DFT results

When the hcp Co (0001) surface (P63/mmc) (6.0 Å thick layer) is calculated with LDA (VWN), the computed VBM–CBM gap is 0.00 eV. As measured, bulk Co (P63/mmc) has a band gap of 0 eV (a metal, no gap).
When ZrHfSi2O8 (I-4) is calculated with DFT-PBEsol, the computed VBM–CBM gap is 4.34 eV.
We ran DFT-PBE on the Fe2S3 (0001) surface (R-3c) (4.6 Å thick layer) (remark: doubtful) and found that its computed VBM–CBM gap is 0.00 eV.
When the rocksalt NaH (001) surface (12.0 Å thick layer) is calculated with HSE06@PBE, the computed VBM–CBM gap is 4.11 eV.
We ran HSEsol on the Al3NPAs (11-20) surface (P3m1) (3.7 Å thick layer) and found that its computed VBM–CBM gap is 2.42 eV.
We ran HSE06@PBE on Zn5HgTe6 (Cm) and found that its computed VBM–CBM gap is 1.64 eV.
When B4N3P (R-3m) is calculated with PBE+D3, the computed VBM–CBM gap is 2.47 eV.
We ran HSEsol on the AlN (10-10) surface (13.6 Å thick layer) and found that its computed VBM–CBM gap is 3.87 eV. In experiments on bulk AlN (hexagonal, P63mc), the band gap is 6.0 eV.
When GaRbSeTe (Fmmm) is calculated with HSE06@PBE, the computed VBM–CBM gap is 1.85 eV.
We ran PBE0 on TiHfPb2O6 (Amm2) and found that its computed VBM–CBM gap is 4.08 eV.
We ran DFT-PBEsol on the SnMg2O4 (010) surface (Pbam) (14.7 Å thick layer) and found that its computed VBM–CBM gap is 3.00 eV.
When the (110) surface of Cs2Au2Br3Cl3 (Fmm2) (8.0 Å film) is calculated with HSE06@PBE (remark: doubtful: the k-mesh, or the interpolation on it, may be too coarse), the computed VBM–CBM gap is 2.41 eV.
When a (001)-oriented film of TaInO4 (around 8 angstroms thick, outermost oxygen swapped out for selenium) is calculated with HSE06@PBE, the computed VBM–CBM gap is 1.17 eV.
When Sr2TiSnO6 (Fm-3m) is calculated with DFT-PBE, the computed VBM–CBM gap is 3.08 eV.
When Sn2TiS6 (C2/m) is calculated with r²SCAN+rVV10, the computed VBM–CBM gap is 0.36 eV.
We ran DFT-r2SCAN on the CaLi2SiO4 (100) surface (I-42m) (10.0 Å thick layer) and found that its computed VBM–CBM gap is 4.42 eV.
We ran PBE0@PBE on Al2AsSb (P3m1) and found that its computed VBM–CBM gap is 1.57 eV.
When Rb2S3 (Cmc21) is calculated with HSE06@PBE, the computed VBM–CBM gap is 2.36 eV.
We ran DFT-HSE06 on SbScSe2Te (R3m) and found that its computed VBM–CBM gap is 0.75 eV.
We ran optB88-vdW on 3R-WS2 and found that its computed VBM–CBM gap is 1.02 eV. As measured, it has an optical gap of 2.07 eV (3R).
We ran HSE06@PBE on GaInN2 (P3m1) and found that its computed VBM–CBM gap is 1.38 eV. In experiments on In0.5Ga0.5N (alloy, wurtzite, P63mc), the band gap is 1.75 eV (film, 295 K, optical absorption).
When the NbTiN2 (001) surface (I41/amd) (10.7 Å thick layer) is calculated with optB88-vdW, the computed VBM–CBM gap is 0.00 eV.
When a nanosheet of Zn2PBr (R3m) (4L) is calculated with HSEsol, the computed VBM–CBM gap is 0.42 eV.
When Ga2TeSe (R-3m) is calculated with DFT-PBEsol, the computed VBM–CBM gap is 0.00 eV. As measured, GaTe0.5Se0.5 (alloy, monoclinic, C2/m) has a band gap of 1.8 eV (nanostructure, photoluminescence).